tetragonal GaSnTe2 (P4/mmm) by r2SCAN => V/N 29.0 Å³/atom
rhombohedral H3Rh (R-3c) by SevenNet-l3i5 (machine-learned potential) (remark: doubtful: it relaxed to a cell whose proportions differ from the given one's by over 8%) => E_f 0.13 eV atom⁻¹
ordered W0.5Mo0.5S2, freestanding sheet, +1.5% biaxial strain in its plane by TPSS => E_vac − E_VBM 5.77 eV
cubic NZr by PBE => elastic constant C44 123.1 GPa, Poisson's ratio (Voigt–Reuss–Hill average) 0.245, polycrystalline longitudinal sound velocity 7.956 km s⁻¹, transverse sound velocity v_t of the polycrystalline aggregate 4.622 km s⁻¹, θ_D from elastic constants 666.2 K [measured: C44 138 GPa (295 K, neutron scattering), Poisson's ratio 0.26, Debye temperature 515 K (B1, calorimetric, computed per mole of metal atoms, not per mole of all atoms, low-temperature specific heat)]
K2CdHgCl6 (P4/mmm), at 3 GPa by PBEsol => computed band gap 0.00 eV
HfSi3O8 (C2), +1.6% uniaxial strain along [001] by WC (remark: doubtful) => hole conductivity effective mass (directional harmonic mean) 1.971 m_0
orthorhombic MgO6Zn5 (C222), +1.5% uniaxial strain along [001] by SevenNet-0 (machine-learned potential) => V/N 12.4 Å³/atom
Na2Ta2O3S3 (R3) by HSE06 => computed minimum direct band gap 2.126 eV
orthorhombic AgNiO8Y4 (Cmmm) by r2SCAN => net magnetization 0.07 μ_B/atom
cubic AuCuPtSn (F-43m) by rSCAN => density of states N(E) averaged over approximately E_F ± 0.2 eV 0.347 states/eV per atom, average Fermi velocity 10.03 10⁵ m/s
Pd3Nb2Te8 (Pbam) by PBE (remark: without LO-TO splitting) => highest-frequency Γ mode without LO–TO splitting 237 cm-1
monoclinic ordered Cd0.25Hg0.25Zn0.5Te (Cm) by Stillinger-Weber (force field) (remark: without LO-TO splitting) => highest-frequency Γ mode without LO–TO splitting 263 cm-1
rhombohedral ordered Mg0.2Zn0.8O (R3m), -2.25% biaxial strain in the (0001) plane by PET-OMAD-S (machine-learned potential) => V/N 11.5 Å³/atom
tetragonal AgCo2Pd2Si5 (P4mm) by PBEsol => density of states N(E) averaged over approximately E_F ± 0.2 eV 0.515 states/eV per atom
hexagonal MoSeTe (P-6m2), +2% biaxial strain in the (0001) plane by GW (G₀W₀@PBE) (remark: doubtful) => computed band gap 0.52 eV
tetragonal ordered Ca0.5Sr0.5O2 (I422), -1.5% uniaxial strain along [001] by CHGNet 0.3.0 (machine-learned potential) => V/N 12.5 Å³/atom
WTe2, sheet by LDA => mean 2D Young's modulus 99.05 N/m
tetragonal Ba2HfO6Ru (P4/mmm), -0.8% biaxial strain in the (001) plane by SevenNet-0 (machine-learned potential) (remark: not the ground state) => V/N 14.1 Å³/atom
tetragonal Ge2PbSn (P-4m2) by PBE => density of states N(E) averaged over approximately E_F ± 0.2 eV 0.120 states/eV per atom
In5As2Sb3 (R3m) by PBEsol => E_f -0.10 eV atom⁻¹
Ni2CuSn (Ama2), +2.4% biaxial strain in the (001) plane, other dimensions held by PBEsol => mean distance to the closest neighbouring atom 2.543 Å, minimum first-shell coordination distance d_min of Cu 2.511 Å, maximum first-shell Cu–neighbour separation r_max 2.860 Å
cubic Rb2SiF6 (Fm-3m), +1% uniaxial strain along [001] by r2SCAN => strain energy 0.121 meV atom⁻¹, stress along the uniaxial loading direction (positive for tension) 0.235 GPa
R8 Si (R-3) by GFN1-xTB (tight binding) => G_H 43.42 GPa, Hill-averaged Young's modulus 108.5 GPa, relative energy (diamond lattice taken as zero) 177.4 meV atom⁻¹, Poisson's ratio (Voigt–Reuss–Hill average) 0.249, empirically estimated Vickers hardness 6.557 GPa, polycrystalline longitudinal sound velocity 7.443 km s⁻¹ [measured: Si (Fd-3m): shear modulus 64.1 GPa, microindentation hardness 1100 kgf/mm² (293 K, as cast), longitudinal speed of sound 9.101 km/s; Si (cubic, Fd-3m): Poisson's ratio 0.28; Si (phase not stated): Young's modulus 160 GPa (polycrystal, microscale structure)]
Nb2WTiO8 (Pm) by TPSS => density of states N(E) averaged over approximately E_F ± 0.4 eV 0.483 states/eV per atom
tetragonal CuH2InO2 (P-4m2) by PBE => V/N 11.3 Å³/atom
rhombohedral Fe6Ga4Li (R-3m), -4.5% biaxial strain in the (0001) plane, other dimensions held by PBEsol => net magnetization 0.97 μ_B/atom
tetragonal ordered SrHf0.5Zr0.5O3 (P4/mcc) by PBE => computed band gap 3.88 eV
orthorhombic Cd2Te3Zn (Cmc2_1) by PBE => V/N 34.4 Å³/atom
w-BN (P63mc), +1.6% biaxial strain in the (10-10) plane by r2SCAN+D3(BJ)-ATM => strain energy 9.664 meV atom⁻¹, average in-plane normal stress (+ tensile, − compressive) 15.96 GPa
antiperovskite AlCSc3 (Pm-3m) by PBE => computed band gap 0.00 eV
tetragonal GeO2, -0.75% uniaxial strain along [001] by PBEsol (remark: without LO-TO splitting) => highest-frequency Γ mode without LO–TO splitting 819 cm-1 [measured: unstrained GeO2 (rutile, P42/mnm): highest zone-centre phonon 870 cm⁻¹ (single crystal, nonpolarized backscattering Raman)]
rhombohedral CGeSi2 (R3m), +1.6% biaxial strain in the (0001) plane, other dimensions held by GFN1-xTB (tight binding) => density of states N(E) averaged over approximately E_F ± 0.2 eV 0.088 states/eV per atom, strain energy 5.693 meV atom⁻¹, average in-plane normal stress (+ tensile, − compressive) 3.376 GPa